DFT results

compound	symmetry	case	functional	remark	result	expt.
Ga3Al2P2As3	Cm, monoclinic	substitutional Pb impurity at the Al site (site 2 of 2), sublattice concentration 1/6	PBEsol+D3	-	calculated largest gap near EF 0.869 eV; calculated highest occupied to lowest unoccupied eigenvalue gap 0.000 eV	-
K2Ag2GeSe4	Fddd, orthorhombic	-	EV93	-	calculated largest gap near EF 1.555 eV; calculated highest occupied to lowest unoccupied eigenvalue gap 1.555 eV	K2Ag2GeSe4 (orthorhombic): band gap = 2.0 eV
Tl2SiSe3	P-1, triclinic	-	HSE06	-	calculated largest gap near EF 2.240 eV; calculated highest occupied to lowest unoccupied eigenvalue gap 2.240 eV	Tl2SiSe3 (phase not stated): band gap = 2.1 eV
ramsdellite-type titanium(IV) oxide	-	substitutional Lu impurity at the Ti site, sublattice concentration 1/8	HSE06	-	calculated largest gap near EF 2.433 eV; calculated highest occupied to lowest unoccupied eigenvalue gap 2.433 eV; net μ_spin per cell 1 μ_B; largest single-site spin moment (m_max) 0.739 μ_B	TiO2 (TiO2(B)): band gap = 3.0 eV (n-type)
Cs2RbInI4	P2/m	neutral In vacancy, 32-atom cell	HSEsol	-	calculated largest gap near EF 3.196 eV; net μ_spin per cell 1 μ_B; largest single-site spin moment (m_max) 0.155 μ_B	-
beta-gallium sesquioxide	C2/m, monoclinic	substitutional Zr impurity at the Ga site (4-fold site), sublattice concentration 1/12	r2SCAN+D3(BJ)-ATM	-	calculated largest gap near EF 2.964 eV; calculated highest occupied to lowest unoccupied eigenvalue gap 0.000 eV	undoped Ga2O3 (β, C2/m): band gap = 4.6 eV
Cs2MgH4 (cesium magnesium hydride)	I4/mmm, tetragonal	neutral H vacancy (6-fold site), supercell of 63 atoms	GW (G₀W₀@r2SCAN)	-	calculated largest gap near EF 2.609 eV; calculated highest occupied to lowest unoccupied eigenvalue gap 1.869 eV	-
GaAl3Sb4	P3m1	Cd substituting for Ga, 1 in 4	LDA	-	calculated largest gap near EF 0.312 eV; calculated highest occupied to lowest unoccupied eigenvalue gap 0.000 eV	-
Cd3Hg3S5Te	Cm	-	HSE06	-	calculated largest gap near EF 1.038 eV; calculated highest occupied to lowest unoccupied eigenvalue gap 1.038 eV	-
CsBC4N4	I41/a	neutral Cs vacancy, 40-atom cell	r2SCAN	-	calculated largest gap near EF 6.495 eV; calculated highest occupied to lowest unoccupied eigenvalue gap 0.000 eV	-
epsilon-gallium monoselenide	-	-	HSE06	-	calculated largest gap near EF 1.345 eV; calculated highest occupied to lowest unoccupied eigenvalue gap 1.345 eV	band gap = 2.0 eV (300 K)
Mg2PN3	Cmc21	Au substituting for P, 25% Au	HSE06	-	calculated largest gap near EF 2.338 eV; calculated highest occupied to lowest unoccupied eigenvalue gap 1.313 eV; net μ_spin per cell 2 μ_B; largest single-site spin moment (m_max) 0.475 μ_B	undoped Mg2PN3 (Cmc21): band gap = 5.3 eV (powder, N K-edge X-ray emission and absorption spectroscopy)
SnGe2Si5	I-42m, tetragonal	-	LDA	-	calculated largest gap near EF 0.437 eV; calculated highest occupied to lowest unoccupied eigenvalue gap 0.437 eV	-
NaLi2BiBr6 (sodium lithium bismuth bromide)	R3, rhombohedral	neutral Bi self-interstitial, supercell of 40 atoms	HSE06	-	calculated largest gap near EF 2.666 eV; calculated highest occupied to lowest unoccupied eigenvalue gap 0.000 eV	-
Ga3AlP2Sb2	Cmm2	Sn substituting for Ga (site 2 of 2), 1 in 12	N12	-	calculated largest gap near EF 0.243 eV; calculated highest occupied to lowest unoccupied eigenvalue gap 0.000 eV	-
NaBaScSi2O7	P21/m, monoclinic	substitutional H impurity at the O site (site 1 of 5), sublattice concentration 1/14	revPBE0	-	calculated largest gap near EF 3.206 eV; calculated highest occupied to lowest unoccupied eigenvalue gap 3.177 eV; net μ_spin per cell 1 μ_B; largest single-site spin moment (m_max) 0.104 μ_B	-
Al6BAs7	R3m, rhombohedral	substitutional Pb impurity at the Al site (site 2 of 6), sublattice concentration 1/24	PBEsol	doubtful: the moment doesn't fit the electron count, so bands are partly filled on this k-mesh	calculated largest gap near EF 0.227 eV; calculated highest occupied to lowest unoccupied eigenvalue gap 0.000 eV	-
Cu2Al2STe3	C2, monoclinic	substitutional As impurity at the Te site (site 1 of 2), sublattice concentration 1/12	LDA	-	calculated largest gap near EF 1.082 eV; calculated highest occupied to lowest unoccupied eigenvalue gap 0.000 eV	-
Mg3Cd4ZnO8 (magnesium cadmium zinc oxide)	Pmm2, orthorhombic	neutral Cd vacancy (site 2 of 3), supercell of 32 atoms	HISS	-	calculated largest gap near EF 1.834 eV; net μ_spin per cell 2 μ_B; largest single-site spin moment (m_max) 0.556 μ_B	-
K2Hg2SO3Cl4	P21/m, monoclinic	-	HSE06	-	calculated largest gap near EF 3.626 eV; calculated highest occupied to lowest unoccupied eigenvalue gap 3.626 eV	-
tungstia	P4/nmm, tetragonal	substitutional Fe impurity at the W site, 12.5% Fe doping	HSE06	doubtful: the moment doesn't fit the electron count, so bands are partly filled on this k-mesh	calculated largest gap near EF 1.137 eV; calculated highest occupied to lowest unoccupied eigenvalue gap 0.000 eV; net μ_spin per cell 3.5 μ_B; largest single-site spin moment (m_max) 1.986 μ_B	undoped WO3 (phase not stated): band gap = 2.8 eV (orthorhombic)
K2MgC2O6	R-3m	-	HISS	-	calculated largest gap near EF 7.345 eV; calculated highest occupied to lowest unoccupied eigenvalue gap 7.345 eV	-
BaAgBiTe3 (barium silver bismuth telluride)	P21/m, monoclinic	substitutional Se impurity at the Te site (6-fold site), 16.7% Se doping	GW (G₀W₀@PBEsol)	-	calculated largest gap near EF 1.493 eV; calculated highest occupied to lowest unoccupied eigenvalue gap 1.493 eV	-
NbVO5	Pmn21	Mo substituting for Nb, 25% Mo	PBEsol	doubtful	calculated largest gap near EF 1.272 eV	-
pyrite-type GeN2	Pa-3	F substituting for N, 12.5% F	DD-PBE0+SOC	-	calculated largest gap near EF 3.172 eV; calculated highest occupied to lowest unoccupied eigenvalue gap 3.172 eV	-
wolframite indium orthoniobate	-	-	DD-r2SCANH	-	calculated largest gap near EF 5.550 eV; calculated highest occupied to lowest unoccupied eigenvalue gap 5.550 eV	-
tetragonal LaVO4	I41/amd	H substituting for O, 12.5% H	DD-r2SCANH	-	calculated largest gap near EF 4.046 eV; calculated highest occupied to lowest unoccupied eigenvalue gap 4.046 eV; net μ_spin per cell 1 μ_B; largest single-site spin moment (m_max) 0.771 μ_B	undoped LaVO4 (monoclinic monazite, P21/c): band gap = 3.4 eV (powder, 300 K, diffuse reflectance)
BaHgSnS4 (barium mercury tin sulfide)	Ama2, orthorhombic	substitutional Cs impurity at the Ba site, sublattice concentration 1/4	rev-vdW-DF2	-	calculated largest gap near EF 1.858 eV; calculated highest occupied to lowest unoccupied eigenvalue gap 0.000 eV	undoped BaHgSnS4 (Ama2): band gap = 2.77 eV (powder)
Fr4AuCl3 (francium gold chloride)	Cmmm, orthorhombic	-	RS-DDH	-	calculated largest gap near EF 4.873 eV; calculated highest occupied to lowest unoccupied eigenvalue gap 4.873 eV	-
La2ScFeO6 (lanthanum scandium iron oxide)	P-1, triclinic	neutral O self-interstitial, supercell of 30 atoms	PBEsol	not the ground state	calculated largest gap near EF 0.552 eV; calculated highest occupied to lowest unoccupied eigenvalue gap 0.203 eV	-
Zn15CdS10Te6	P3m1, trigonal	middle dopant pair	r2SCANh	-	calculated largest gap near EF 1.200 eV; calculated highest occupied to lowest unoccupied eigenvalue gap 1.200 eV	-
PbCdSe2	P63mc	Al substituting for Pb, 1 in 8	PBEsol	-	calculated largest gap near EF 0.885 eV; calculated highest occupied to lowest unoccupied eigenvalue gap 0.000 eV	-